Computed values

Rb2CdGeTe4 [I-42m]
functional: BEEF-vdW
cell volume per atom: 38 Å3/atom

In2CuAuSi4 [P3m1, No. 156]
functional: BEEF-vdW
cell volume per atom: 20 Å3/atom

InB2P3 [P63/m, No. 176]
functional: r²SCAN+rVV10
cell volume per atom: 19 Å3/atom

Ti2Nb2Cr6CoNi [P2/m]
functional: PBEsol
cell volume per atom: 13 Å3/atom

InAg3 [I4/mmm, No. 139], +1.6% uniaxial strain along [001]
functional: PBEsol
cell volume per atom: 18 Å3/atom
observed: unstrained InAg3 (Pm-3m): volume = 17.79 Å³/atom (diffraction)

UBi2 (uranium dibismuthide) [Pnma, No. 62]
functional: MACE-MPA-0 (machine-learned potential)
cell volume per atom: 30 Å3/atom
observed: UBi2 (P4/nmm): volume = 29.33 Å³/atom (diffraction)

Fr2NiH4 [I4/mmm], at 3 GPa
functional: r²SCAN+rVV10
cell volume per atom: 20 Å3/atom

MgZn5S6 [C222], -3% uniaxial strain along [001]
functional: PET-OMAD-S+D3(BJ) (machine-learned potential)
cell volume per atom: 19 Å3/atom

TaAl3 [Fm-3m]
functional: HISS
cell volume per atom: 16 Å3/atom
observed: TaAl3 (I4/mmm): volume = 15.75 Å³/atom (293 K, diffraction)

TaNb8 [I4/mmm, No. 139]
functional: r2SCAN
cell volume per atom: 18 Å3/atom

Mo3Ta2 [I4/mmm, No. 139]
functional: PET-OMat-S (machine-learned potential)
cell volume per atom: 17 Å3/atom

NiZr2S4 [Cm, No. 8], -3% uniaxial strain along [010]
functional: GFN1-xTB (tight binding)
remark: doubtful: it relaxed to a cell whose proportions differ from the given one's by over 8%
cell volume per atom: 20 Å3/atom

SnHg2Be3Se6 [C2]
functional: PBEsol
cell volume per atom: 25 Å3/atom

H4MnAs3NS6 [R3], +2.25% biaxial strain in the (0001) plane
functional: r²SCAN+rVV10
cell volume per atom: 18 Å3/atom
observed: unstrained H4MnAs3NS6 (R3): volume = 17.63 Å³/atom (93 K, diffraction)

Ni3MgLi2H9 [P-3m1, No. 164], +1.5% biaxial strain in the (0001) plane
functional: r2SCAN
cell volume per atom: 7 Å3/atom

MgSnP2O8 [C2/m], -1% biaxial strain in the (010) plane
functional: PBEsol
cell volume per atom: 11 Å3/atom

In5K7Sb4O16 [P2, No. 3]
functional: PBEsol
cell volume per atom: 17 Å3/atom

C6HBr2N3O6 [C2], at 1.5 GPa
functional: rVV10
cell volume per atom: 13 Å3/atom
observed: C6HBr2N3O6 (C2) at ambient pressure: volume = 14.61 Å³/atom (296 K, diffraction)

CuTa [Pm-3m, No. 221]
functional: r2SCAN
cell volume per atom: 15 Å3/atom

BeRbAs [P63/mmc, No. 194]
functional: HSE06
cell volume per atom: 24 Å3/atom

Cd4RbP2Sb [R-3m, No. 166]
functional: PET-OMat-S (machine-learned potential)
cell volume per atom: 28 Å3/atom

Al5Cu4Ru [C2/m, No. 12]
functional: HSE06
cell volume per atom: 14 Å3/atom

magnesium aluminate spinel, -1.5% uniaxial strain along [111]
functional: PBEsol
cell volume per atom: 9 Å3/atom
observed: unstrained MgAl2O4 (Fd-3m): volume = 9.42 Å³/atom (diffraction)

TiRuPt2Si5 [P3m1], +0.75% uniaxial strain along [0001]
functional: PBEsol
cell volume per atom: 16 Å3/atom